formula	symmetry	system	theory	remark	result	experiment
CuPdCo2O4	P2/m	-	PBEsol	doubtful	refractive index at 589 nm 3.202	-
Ag3Mn3VS8	R-3m	on the lattice of Ag3Mn3VSe8	HSE06	-	largest spin moment on one atom 4.184 μB	-
Hf1 S3	P2₁/m, no. 11	-	rev-vdW-DF2	-	computed smallest direct gap 1.203 eV	Hf1 S3 (monoclinic ZrSe3-type, P21/m): smallest direct gap 2.3 eV (nanostructure, UV-vis-NIR absorption)
L12-ordered Au₃Cu	-	biaxial ε∥ = +1%, (110) plane	PBEsol	-	energy relative to the unstrained cell 1.223 meV/atom; mean in-plane stress, positive in tension 1.735 GPa	-
Mn1 Te1	F4̄3m, no. 216	biaxial ε∥ = +0.75%, (111) plane	LDA	-	volume 28.2 Å³/atom	unstrained Mn1 Te1 (P63/mmc): volume 25.20 Å³/atom (diffraction)
Bi2 Cu2 O2 S1 Se1	P4mm, no. 99	-	rev-vdW-DF2	-	mean electron effective mass 0.21 m_e	-
Hf1 S6 Sn3 Te2	P3m1, no. 156	-	rev-vdW-DF2	-	formation energy -0.62 eV/atom	-
3R-LaCuO₂	-	biaxial ε∥ = +1.5%, (112̄0) plane	vdW-DF	-	volume 19.6 Å³/atom	unstrained LaCuO2 (R-3m): volume 18.10 Å³/atom (diffraction)
Cl6 Cs1 Ir1 Zn1	P312, no. 149	-	PBEsol	-	lowest optical phonon at the zone centre (negative if imaginary) 41.25 cm⁻¹; mean electronic relative permittivity 3.286; long-wavelength refractive index (mean over directions) 1.813; birefringence (extraordinary less ordinary index) -0.217	-
Li2 Pb1 S2 Se2 Sn1	P4̄2m, no. 111	ordered, space group P2, 67% unlike pairs	r2SCAN+rVV10	doubtful: it includes the strain energy of another functional's geometry	energy relative to the C2 order 8.174 meV/atom	-
Cr5 In1 S8	C2/m, no. 12	-	PBEsol	-	net magnetic moment 1.06 μB/atom	-
Ba1 Ir1 K2 O4	I4̄m2, no. 119	biaxial ε∥ = +1%, (001) plane	r2SCAN	-	largest spin moment on one atom 1.671 μB; energy relative to the unstrained cell 1.768 meV/atom; mean in-plane stress, positive in tension 1.813 GPa	-
Ag1 S2 Y1	Amm2, no. 38	-	r2SCAN	doubtful	hole mass (harmonic mean over directions) 1.554 m_e	-
C₁₂H₄F₄Cl₂Se₂	P1̄, no. 2	-	GAM	doubtful: it includes the strain energy of another functional's geometry	formation energy -0.34 eV/atom	-
ordered CuAsSe₀.₅S₀.₅	Pc, no. 7	-	rev-vdW-DF2	-	computed band gap 0.00 eV	-
D03 Fe₃Al	-	uniaxial strain ε = -2.4% along [111]	HISS	doubtful: the cells may be in different spin or electronic states, so their differences needn't come from the stated change	volume 13.0 Å³/atom	-
Co5 Mn4	I4/mmm, no. 139	uniaxial strain ε = +1.2% along [100]	PBEsol	-	density of states within about 0.2 eV of the Fermi level 1.374 states/eV per atom; spin polarisation near the Fermi level 19.87 %; largest spin moment on one atom 2.326 μB; energy relative to the unstrained cell 0.684 meV/atom; uniaxial stress, positive in tension 1.710 GPa	-
B1 Fe3	I4̄2m, no. 121	-3.6% (100) biaxial strain, out-of-plane dimension fixed	HISS	-	computed band gap 0.00 eV	-
Te	R3̄, no. 148	at p = 1 GPa	sX-LDA	-	computed band gap 0.81 eV	Te (P3121) at ambient pressure: band gap 0.34 eV (298 K)
Fe5 Ge2	Ibam, no. 72	-	r2SCAN	doubtful: it relaxed to a cell whose proportions differ from the given one's by over 8%	volume 12.8 Å³/atom	-
Re4Fe2PtPd3	P4mm	-	HSE06	-	computed band gap 0.00 eV	-
Mg5 Zn1	Pmma, no. 51	-	HSE06	-	formation energy -0.01 eV/atom	-
Al1 Au1 Cd2 Te4	I4̄2m, no. 121	-	HSE06	-	volume 32.6 Å³/atom	-
AuRhO2	R-3m	-	r2SCAN	doubtful: two programs disagree under PBEsol	refractive index at 193 nm 1.823	-
Ca1 Rh2 S6	P3̄1m, no. 162	-	BLYP	doubtful: it includes the strain energy of another functional's geometry	formation energy -0.56 eV/atom	-
ordered CsSn₀.₅Ge₀.₅I₃	R3m, no. 160	+2% [112̄0] uniaxial strain, lateral dimensions fixed	mBJ	-	computed band gap 0.59 eV	CsSn0.5Ge0.5I3 (alloy, R3m): band gap 1.5 eV (film, optical absorption)
Ca2 N1 Sb1 Zn1	P2₁/m, no. 11	biaxial ε∥ = -0.5%, (100) plane	HSE06	-	computed band gap 0.83 eV	-
C14H10B2Cl4O4	P-1	-	DD-RSH-CAM+SOC	-	computed band gap 5.30 eV	-
O1 Sn1	Pca2₁, no. 29	uniaxial strain ε = +1.5% along [100]	r2SCAN+rVV10	-	longest distance from O to its first shell of neighbours 2.125 Å; mean transverse strain -0.112 %	-
Sc2ZrPd	P4/mmm	-	PET-OMAD-S (machine-learned potential)	without LO-TO splitting	highest zone-center phonon frequency 225 cm-1	-
LuAgS2	I41md	at 6 GPa	r2SCAN	-	hole mass (harmonic mean over directions) 0.437 m_e	-
Al1 Au1 B2 V4	P6̄m2, no. 187	cell parameters taken from V₄AuAlC₂	OFR2	-	computed band gap 0.00 eV	-